- C15 Al2Ca(331) slab: DFT (r2SCAN) γ_surf 1.0 J/m2
- CaRuO3 (Pnma), (010) surface: DFT (r2SCAN) (remark: on the CaO side of (010), next to Ca and O) r2SCAN energy of H2 fragments coadsorbed on neighboring sites -0.08 eV
- GeSi7 (P-43m, #215), neutral Si-site vacancy: DFT (r2SCAN) total magnetic moment difference (cell with one vacancy minus perfect cell) 0.00 μB
- Ti3FePd12 (P-6m2): DFT (r2SCAN) volume 15 A^3/atom
- titanium(IV) oxysulfate (Pnma, #62): hybrid DFT (HSE06) computed minimum direct energy gap 3.72 eV
- NbCoLaCaO6 (Pc, #7): r2SCAN+U shear modulus 67 GPa, E 177 GPa
- La2BaO4 (Fd-3m, #227): r2SCAN+rVV10 D_calc 5.57 g cm⁻³, decomposition energy (negative if stable) 46 meV/atom, E_coh per atom 6.60 eV atom⁻¹
- aluminium antimonate (C2/m, #12): DFT (r2SCAN) shear modulus 82 GPa, E 214 GPa
- stannite copper cadmium germanium sulfide: DFT (r2SCAN) volume 20 A^3/atom [experimental value: Cu2CdGeS4 (Pmn21): volume 19.85 Å³/atom (diffraction)]
- rubidium tetratitanate (C2/m, #12): DFT (r2SCAN) energy of the self-trapped electron level below the conduction band edge 1.25 eV, electron self-trapping energy 0.45 eV, depth of the self-trapped electron level on Ti 1.25 eV
- Au4Pd7Ce (P-1, #2): DFT (r2SCAN) magnetic moment per atom 0.0 Bohr magnetons per atom
- Mn7Si3O14 (P21): hybrid DFT (HSE06) computed band gap Eg 2.2 eV